* LuScCu2O4 (P-3m1): EV93 computed Eg^dir 2.596 eV
* triclinic NS2O (P-1, No. 2), at 2 GPa: HSE06+D3(BJ) computed Eg^dir 3.260 eV
* Cs2AcLaTeS3 (Pm): HSE06 hybrid DFT computed Eg^dir 2.708 eV
* orthorhombic TlKS3 (Cmc21, No. 36), +3.38% shear strain between [001] and [010]: evGW@r2SCAN computed Eg^dir 2.465 eV
* rhombohedral Ga6InP7 (R3m, No. 160), at 6 GPa: HISS computed Eg^dir 2.516 eV
* orthorhombic KNaRb2H4 (Cmmm, No. 65): rev-vdW-DF2 computed Eg^dir 2.489 eV
* tetragonal Sc2CdO4 (P-42m, No. 111), on the lattice of CdGa2O4: B3LYP computed Eg^dir 4.896 eV
* Al5C3N (P63mc), -0.5% uniaxial strain along [11-20]: HSE06 hybrid DFT computed Eg^dir 2.538 eV
* tetragonal Na2SeO4 (I-42m, No. 121): r2SCAN0+SOC computed Eg^dir 7.173 eV
* triclinic Bi5SbWO12 (P1, No. 1), +3% biaxial strain in the (010) plane: mTASK computed Eg^dir 3.401 eV
* cubic VAlO4 (F-43m, No. 216), -2% biaxial strain in the (001) plane: HSE06 hybrid DFT computed Eg^dir 5.301 eV, E_strained − E_unstrained 4.198 meV atom⁻¹, avg. in-plane stress (+ = tension) -1.623 GPa
* hexagonal AgYO2 (P63/mmc, No. 194), at 4 GPa: HSE06 hybrid DFT computed Eg^dir 4.400 eV
* tetragonal CuPS3 (P42/mnm, No. 136): DD-RSH-CAM computed Eg^dir 2.959 eV; vs experiment: band gap 2.2 eV (298 K, UV-vis diffuse reflectance)
* trigonal HgCd3STe3 (P3m1, No. 156): HSE06 hybrid DFT computed Eg^dir 0.372 eV
* monoclinic Pb2RbCsSTe2 (Cm, No. 8), +3.6% shear strain between [001] and [010]: HSE06 hybrid DFT computed Eg^dir 1.789 eV
* monoclinic AlInS2 (C2/c, No. 15): HISS computed Eg^dir 1.211 eV
* monoclinic ZnAg2SiO4 (Pc, No. 7), +1% uniaxial strain along [001], other dimensions held: rVV10 computed Eg^dir 0.586 eV
* monoclinic Cd2GeO4 (C2/m, No. 12), on the lattice of Cd2HfO4: HSE06 hybrid DFT computed Eg^dir 1.474 eV
* bcc SF6, at 8 GPa: EV93 computed Eg^dir 7.255 eV
* rhombohedral BeCd3SeTe3 (R3m, No. 160): r2SCAN+D3(BJ) computed Eg^dir 0.978 eV
* rhombohedral AsSeCl (R3m, No. 160): DFT-LDA computed Eg^dir 1.094 eV
* Cu2SiS2Te (Imm2): HSE06 hybrid DFT computed Eg^dir 1.921 eV
* rhombohedral Tl2LaCsI6 (R3, No. 146), on the lattice of RbLaTl2I6: HSE06 hybrid DFT computed Eg^dir 3.920 eV
* trigonal ZnHg2SSe2 (P3m1, No. 156): HSE06 hybrid DFT computed Eg^dir 0.309 eV